Calculated properties

formula; symmetry; functional; V/N [A^3/atom]; observed
Rb₂Te₃; Pnma, No. 62; r2SCAN meta-GGA; 41.9; volume = 40.83 Å³/atom (diffraction)
HBO₂; R3̄m, No. 166; HSE06 hybrid DFT; 5.4; HBO2 (P21/c): volume = 8.79 Å³/atom (183 K, diffraction)
Li₅GaSn₂; I4̄2d, No. 122; r2SCAN meta-GGA; 17.7; -
SnSe₂; P4₂/nmc, No. 137; HSE06+D3; 28.0; SnSe2 (P-3m1): volume = 25.73 Å³/atom (diffraction)
Sc₂Au; I4/mmm, No. 139; DFT-LDA; 19.9; -
CsTl₂TaSe₄; I4̄2m, No. 121; r2SCAN+rVV10; 33.4; -
LuSc₅Rh₄; P4/mmm, No. 123; GGA-PBEsol; 18.0; -
Pd6Tl2B; Fm-3m; r2SCAN meta-GGA; 15.7; -
Zr5Sn4; P63/mcm; r2SCAN meta-GGA; 22.3; -
Nb3SbTe3; P63/m; r2SCAN+rVV10; 25.6; -
LiZnGa2; P4/mmm; DFT-LDA; 14.4; -
La₂GaSiH₃; Amm2, No. 38; r2SCAN meta-GGA; 16.0; -
LiCaAl; Imma; r2SCAN meta-GGA; 23.0; -
LiAuZn₂; Fm3̄m, No. 225; BEEF-vdW; 15.6; -
InCl; Fm3̄m, No. 225; r2SCAN+rVV10; 31.5; InCl (P213): volume = 29.56 Å³/atom (diffraction)
Mn₃GeH; Pm3̄m, No. 221; r2SCAN meta-GGA; 11.4; -
NaLiTeO₄; P2/m, No. 10; r2SCAN meta-GGA; 12.6; -
Ba3Pb2Br10; Pnma; r2SCAN+rVV10; 32.3; -
Pb₂PoSe; R3̄m, No. 166; r2SCAN+rVV10; 32.4; -
MgRh₆As₄; R3̄m, No. 166; r2SCAN meta-GGA; 17.0; MgRh6As4 (P-6m2): volume = 15.03 Å³/atom (diffraction)
PtSbTe; P2₁3, No. 198; r2SCAN meta-GGA; 24.0; -
NaAlO₂; Fd3̄m, No. 227; r2SCAN meta-GGA; 15.7; -
NiNbTe₅; Cmcm, No. 63; r2SCAN+rVV10; 26.6; -
WMoSe₂S₂; P6̄m2, No. 187; r2SCAN+D4; 19.4; -
Li₂CaSiO₄; I4̄2m, No. 121; r2SCAN meta-GGA; 10.2; volume = 10.33 Å³/atom (diffraction)
PaNiGa₂; Cmcm, No. 63; r2SCAN meta-GGA; 17.1; -
Pb2SnCl6; P-62m; vdW-DF-cx; 24.4; -
Ni₃P; R3, No. 146; r2SCAN meta-GGA; 10.8; Ni3P (I-4): volume = 10.98 Å³/atom (diffraction)
Ba₂As; P3̄m1, No. 164; r2SCAN meta-GGA; 54.1; Ba2As (I4/mmm): volume = 38.07 Å³/atom (diffraction)
Tl2GeI4; Pbam; r2SCAN+rVV10; 39.0; -
LiHgB3O6; C2/m; HSE06 hybrid DFT; 14.4; -
Tl₃AgO₂; Ibam, No. 72; r2SCAN meta-GGA; 22.9; -